{"formula": "rocksalt calcium monosulfide", "sg": "Fm3̄m", "case": "-1.5% biaxial strain in the (001) plane", "xc": "GLLB-SC", "remark": "doubtful", "effective mass of electrons [mₑ]": 0.43}
{"formula": "BiMg₆Sb₃", "sg": "Cm", "xc": "PBEsol", "volume [Å^3/atom]": 26.2}
{"formula": "InN₂Sc", "sg": "R3m", "case": "+2.25% uniaxial strain along [11-20]", "xc": "PBE", "computed energy gap [eV]": 1.11}
{"formula": "Ag₃Mg₄Tl", "sg": "Im3̄m", "xc": "RPBE", "average DOS within approximately ±0.4 eV of the Fermi level [states/eV per atom]": 0.291, "Voigt–Reuss–Hill shear modulus [GPa]": 20.65, "Hill Young's modulus EH [GPa]": 54.41, "highest Γ-point phonon frequency of the simulation cell [cm⁻¹]": 261.7, "mixing energy relative to MgTl and MgAg in the Pm3̄m structure [meV per atom]": 34.07, "Voigt-Reuss-Hill Poisson ratio ν_VRH": 0.317}
{"formula": "wurtzite boron monophosphide", "xc": "PBEsol", "energy difference ΔE with respect to the zincblende phase [meV per atom]": 9.62}
{"formula": "LiCoSe2", "sg": "R-3m", "xc": "WC", "volume [Å^3/atom]": 16.8}
{"formula": "cobalt monotelluride", "sg": "P6₃/mmc", "xc": "HSE06", "computed energy gap [eV]": 0.00}
{"formula": "zincblende aluminum monophosphide", "sg": "F4̄3m", "case": "+2% uniaxial strain along [111], other dimensions held", "xc": "B3LYP", "computed energy gap [eV]": 2.94, "experiment": "unstrained AlP (F-43m): band gap 2.45 eV (300 K, indirect)"}
{"formula": "α-caesium chloride", "case": "at 4.5 GPa", "xc": "PBEsol", "static k value": 6.1, "experiment": "CsCl (Pm-3m) at ambient pressure: static permittivity 7.2 (table mostly at 300 K)"}
{"formula": "C₂SiTi", "sg": "P4̄m2", "case": "+1% biaxial strain in the (110) plane", "xc": "BLYP", "direction-averaged hole mass mh (harmonic mean) [mₑ]": 1.263, "E_strain [meV per atom]": 1.511, "average in-plane normal stress (+ tensile, − compressive) [GPa]": 2.015}
{"formula": "antifluorite sodium monosulfide", "case": "+2% biaxial strain in the (001) plane", "xc": "rVV10", "computed energy gap [eV]": 2.17}
{"formula": "C₂GeSi", "sg": "P6̄m2", "case": "-2% uniaxial strain along [1-100]", "xc": "HSE06", "computed minimum direct band gap [eV]": 2.342}
{"formula": "wurtzite GeSi", "case": "-2.4% biaxial strain in the (0001) plane, other dimensions held", "xc": "Tersoff (force field)", "E_strain [meV per atom]": 17.67, "average in-plane normal stress (+ tensile, − compressive) [GPa]": -5.832}
{"formula": "Cu3Au-type Cu₃Pt", "case": "at 3 GPa", "xc": "PBE", "remark": "doubtful", "average DOS within approximately ±0.2 eV of the Fermi level [states/eV per atom]": 0.465, "mean magnitude of the group velocity on the Fermi surface [10⁵ m/s]": 5.161}
{"formula": "alpha-lithium metagallate", "sg": "R3̄m", "case": "on the lattice of LiRhO2", "xc": "GW (G₀W₀@PBE)", "computed energy gap [eV]": 4.95, "experiment": "unstrained LiGaO2 (Pna21): band gap 5.2 eV"}
{"formula": "δ′-LiAl3", "sg": "Pm-3m", "xc": "PBEsol", "highest Γ-point phonon frequency of the simulation cell [cm⁻¹]": 375.8, "Voigt-Reuss-Hill Poisson ratio ν_VRH": 0.253, "longitudinal sound speed in the polycrystalline material [km s⁻¹]": 7.268, "shear sound speed (polycrystalline) [km s⁻¹]": 4.177, "Debye temperature (elastic) [K]": 548.5}
{"formula": "BaGeHSc", "sg": "P6̄m2", "xc": "MS2", "formation energy [eV per atom]": -0.61}
{"formula": "AlLiSi", "sg": "F4̄3m", "xc": "LDA", "volume [Å^3/atom]": 16.6, "experiment": "volume 17.38 Å³/atom (diffraction)"}
{"formula": "rock-salt SrS", "sg": "Fm-3m", "case": "at 8 GPa", "xc": "GW (G₀W₀@PBE)", "computed energy gap [eV]": 3.49, "experiment": "SrS (face-centred cubic, Fm-3m) at ambient pressure: band gap 4.3 eV"}
{"formula": "Al₂Ni", "sg": "P3̄m1", "xc": "r²SCAN", "volume [Å^3/atom]": 13.5}
{"formula": "In4P3Sb", "sg": "I-42m", "xc": "PBEsol", "formation energy [eV per atom]": -0.15}
{"formula": "BeZn2S3", "sg": "P3m1", "case": "+3% biaxial strain in the (10-10) plane", "xc": "LDA", "direction-averaged hole mass mh (harmonic mean) [mₑ]": 0.431, "E_strain [meV per atom]": 14.87, "average in-plane normal stress (+ tensile, − compressive) [GPa]": 4.790}
{"formula": "MoN₂Ta", "sg": "P6̄m2", "xc": "PBEsol", "softest optical mode frequency at q = 0 (negative if unstable) [cm⁻¹]": 156.8, "electronic mean free path at T = 300 K [nm]": 3.162}
{"formula": "HfN₄Ti₃", "sg": "P4/mmm", "xc": "PET-MAD-S 1.6 (machine-learned potential)", "volume [Å^3/atom]": 10.2}
{"formula": "red copper oxide", "sg": "Pn3̄m", "case": "+1% uniaxial strain along [001]", "xc": "PBEsol", "computed minimum direct band gap [eV]": 0.536, "experiment": "unstrained Cu2O (Pn-3m): band gap 2.2 eV (0 K)"}
{"formula": "B2 AlIr", "sg": "Pm3̄m", "xc": "PBEsol", "compression modulus [GPa]": 249}
{"formula": "Ni₃O₂Pb₂", "sg": "R3̄m", "xc": "PET-OMAD-S (machine-learned potential)", "volume [Å^3/atom]": 15.5}
{"formula": "YScGa2N4", "sg": "P4mm", "xc": "HSEsol", "computed energy gap [eV]": 1.48}
{"formula": "rock-salt CaSe", "sg": "Fm-3m", "case": "-3% biaxial strain in the (001) plane", "xc": "PBE", "remark": "doubtful", "effective mass of electrons [mₑ]": 0.36}
{"formula": "rock-salt ScS", "sg": "Fm-3m", "xc": "r²SCAN", "volume [Å^3/atom]": 17.7, "experiment": "volume 17.23 Å³/atom (diffraction)"}
{"formula": "stannic sulfide", "sg": "I4̄2d", "xc": "PBEsol", "effective mass of electrons [mₑ]": 0.29}
{"formula": "nickel disilicide", "sg": "Fm3̄m", "case": "at 4 GPa", "xc": "PBEsol", "a-axis length [Å]": 5.346, "crystallographic density Dx [g cm⁻³]": 4.993, "mean nearest-neighbour distance [Å]": 2.315, "shortest Ni nearest-neighbour distance [Å]": 2.315, "longest Ni bond length in the first coordination shell [Å]": 2.315, "change in cell volume [%]": -2.354, "experiment": "NiSi2 (C1 (CaF2 type), Fm-3m) at ambient pressure: density 4.84 g/cm³; NiSi2 (fluorite, Fm-3m) at ambient pressure: a = 5.395 Å"}